Crystal; Symmetry; Case; Method; Remark; Result; experiment
TlAgTe2; P4/nmm; -; r²SCAN+rVV10; -; magnetization M 0.00 μB/atom; -
hexagonal Sr3CoO5; P63mc; -; r²SCAN+U; the magnetic order is undecided; "maximum local magnetic moment 3.02 Bohr magnetons; magnetization 0.39 T; FM stabilisation energy against the most favourable competing order 0.0 meV per magnetic atom"; -
monoclinic Hg6B8O15; P2/c; -; r²SCAN+rVV10; -; atomic volume 12.9 Å³ per atom; -
orthorhombic BaGdTh2As4; Imma; -; r²SCAN+rVV10; -; atomic volume 28.6 Å³ per atom; -
Nb3S7; P-6; -; r2SCAN; -; enthalpy of formation -0.94 eV atom⁻¹; -
trigonal Cs2IrF6; P-3m1; -; HSE06; -; calculated bandgap energy 2.19 eV; -
AgCoF3; Pnma; -; r²SCAN+U; -; calculated bandgap energy 2.11 eV; -
monoclinic AlHfO2N; C2/m; -; r2SCAN; -; magnetization M 0.00 μB/atom; -
orthorhombic K2CuSbSe4; C222; -; r²SCAN+rVV10; -; "mass density 4.49 g/cm^3; cohesive energy 3.14 eV atom⁻¹"; -
SrGaN; P4/nmm; -; r2SCAN; -; "mass density 5.08 g/cm^3; electronic DOS g(EF) 0.17 per eV per atom"; -
orthorhombic CsNaZrF6; Cmc21; -; r2SCAN; -; centroid of the occupied Cs p-projected density of states -3.96 eV; -
tetragonal NbRh; P4/mmm; -; PBE; -; "mass density 10.24 g/cm^3; energy above the convex hull of competing phases -14 meV/atom; cohesive energy 6.78 eV atom⁻¹; electronic DOS g(EF) 0.85 per eV per atom"; -
tetragonal RbKLaTaO5; P4/nmm; -; r2SCAN; -; magnetization M 0.00 μB/atom; -
trigonal Ba3AgCoFeO8; P3m1; -; r²SCAN+U; the magnetic order is undecided; "maximum local magnetic moment 3.26 Bohr magnetons; magnetization 0.43 T; FM stabilisation energy against the most favourable competing order 1 meV per magnetic atom"; -
tetragonal LiMgP; P4/nmm; -; r²SCANh; -; enthalpy of formation -0.89 eV atom⁻¹; -
FeScO3; R3m; -; HSE06; -; "maximum local magnetic moment 3.84 Bohr magnetons; magnetization 0.00 T; FM stabilisation energy against the most favourable competing order -205 meV per magnetic atom"; FeScO3 (R3c): ordered moment = 3.71 μB (for Fe, 5 K, neutron powder diffraction)
hexagonal MoTe2; -; -; r2SCAN; -; atomic volume 27.0 Å³ per atom; volume = 24.96 Å³/atom (diffraction)
orthorhombic BaCd2P2; Pnnm; -; PBE; -; calculated bandgap energy 0.52 eV; BaCd2P2 (P-3m1): band gap = 1.51 eV (extrapolated with Varshni's formula, for 0 K, by photoluminescence)
tetragonal GdVO4; I41/a; -; r2SCAN; -; calculated min. direct gap 3.26 eV; -
monoclinic KHg5Br11; C2/m; -; r²SCAN+D3; -; enthalpy of formation -0.72 eV atom⁻¹; -
monoclinic Lu2ZrO3F4; C2; gap: HSE06, wavelength: 589, thickness: 500; an independent-particle absorption spectrum (r²SCAN, shifted to HSE06's gap); -; Vd 62.0; -
monoclinic Li4ZnO3; Cm; -; r²SCANh; -; magnetization M 0.00 μB/atom; -
Cd4MnS5; R3m; -; r2SCAN; -; "maximum local magnetic moment 4.22 Bohr magnetons; magnetization 0.00 T; FM stabilisation energy against the most favourable competing order -66 meV per magnetic atom"; -
monoclinic Rb2CuPdCl6; P21; -; r²SCAN+rVV10; -; enthalpy of formation -1.39 eV atom⁻¹; -